Computed values

| Compound | Space group | Case | Functional | Remark | Result | lab value |
|---|---|---|---|---|---|---|
| HfTi2AlB | P4/mmm | - | PET-OMat-S (machine-learned potential) | - | lowest optical phonon frequency at Γ (imaginary shown as negative) 158.2 1/cm | - |
| Mg<sub>4</sub>STe<sub>3</sub> | Cm, no. 8 | -2% biaxial strain in the (001) plane | PBEsol | - | lowest optical phonon frequency at Γ (imaginary shown as negative) 35.09 1/cm; ⟨ε<sub>∞</sub>⟩ 5.420; isotropically averaged refractive index n(λ → ∞) 2.328 | - |
| CaZn<sub>2</sub>PBr<sub>3</sub> | Pm, no. 6 | - | PET-OMAD-S+D3(BJ) (machine-learned potential) | - | lowest optical phonon frequency at Γ (imaginary shown as negative) 47.90 1/cm | - |
| NaLuO<sub>2</sub> | P6<sub>3</sub>/mmc, no. 194 | at 6 GPa | N12 | - | lowest optical phonon frequency at Γ (imaginary shown as negative) 29.20 1/cm; ⟨ε<sub>∞</sub>⟩ 3.476; isotropically averaged refractive index n(λ → ∞) 1.865; linear birefringence (e-ray index minus o-ray index) -0.233 | - |
| Tl<sub>2</sub>MoO<sub>2</sub>S<sub>2</sub> | C2/c, no. 15 | - | HSE06 | - | lowest optical phonon frequency at Γ (imaginary shown as negative) 21.04 1/cm | - |
| HgGaAlSeTe<sub>3</sub> | P1, no. 1 | - | HSE06 | - | lowest optical phonon frequency at Γ (imaginary shown as negative) 40.58 1/cm | - |
| rhombohedral WS<sub>2</sub> | - | +1.5% shear strain between [1-100] and [11-20] | r2SCAN+D3(BJ) | - | lowest optical phonon frequency at Γ (imaginary shown as negative) 298.4 1/cm; κ<sub>l</sub>,avg (300 K) 134.5 W/mK; basal-plane (⊥ c) lattice thermal conductivity at T = 300 K 200.0 W/mK; mean κ<sub>lat</sub> of the monoisotopic crystal at T = 300 K 184.0 W/mK | unstrained WS2 (P63/mmc): thermal conductivity = 53 W/(m K) (bilayer), thermal conductivity = 124 W/(m K) (in the basal plane, 295 K) |
| Sn2S3Se | Ima2 | -2% biaxial strain in the (001) plane | r2SCAN | - | lowest optical phonon frequency at Γ (imaginary shown as negative) 58.99 1/cm; κ<sub>l</sub>,avg (300 K) 5.803 W/mK; mean κ<sub>lat</sub> of the monoisotopic crystal at T = 300 K 5.894 W/mK | - |
| CrFePt2 | I-4m2 | - | r2SCAN | - | lowest optical phonon frequency at Γ (imaginary shown as negative) 127.5 1/cm | - |
| AgLa<sub>3</sub>Y<sub>2</sub> | P4/mmm, no. 123 | - | PBEsol | - | lowest optical phonon frequency at Γ (imaginary shown as negative) 45.37 1/cm | - |
| orthorhombic SiS<sub>2</sub> | Ibam, no. 72 | +3% uniaxial strain along [100] | LDA | doubtful: it relaxed to a cell whose proportions differ from the given one's by over 8% | lowest optical phonon frequency at Γ (imaginary shown as negative) 75.26 1/cm | - |
| CrNi<sub>5</sub> | Cmmm, no. 65 | - | HSE06 | doubtful | lowest optical phonon frequency at Γ (imaginary shown as negative) -287.1 1/cm | - |
| Al<sub>3</sub>BN<sub>4</sub> | P-43m, no. 215 | at 3 GPa | PBEsol | - | lowest optical phonon frequency at Γ (imaginary shown as negative) 331.7 1/cm; ⟨ε<sub>∞</sub>⟩ 4.871; isotropically averaged refractive index n(λ → ∞) 2.207; linear birefringence (e-ray index minus o-ray index) 0.000 | - |
| ScAgO<sub>2</sub> | P6<sub>3</sub>/mmc, no. 194 | at 16 GPa | PBEsol | doubtful: two programs disagree under PBEsol | lowest optical phonon frequency at Γ (imaginary shown as negative) -38.29 1/cm | - |
| Ba<sub>2</sub>ZrPbO<sub>6</sub> | Fm-3m, no. 225 | -0.5% uniaxial strain along [111] | r2SCAN | - | lowest optical phonon frequency at Γ (imaginary shown as negative) -81.14 1/cm; ⟨ε<sub>∞</sub>⟩ 4.724; isotropically averaged refractive index n(λ → ∞) 2.174; linear birefringence (e-ray index minus o-ray index) -0.005 | - |
| MoP<sub>2</sub> | C2/m, no. 12 | - | HISS | - | lowest optical phonon frequency at Γ (imaginary shown as negative) 198.3 1/cm | - |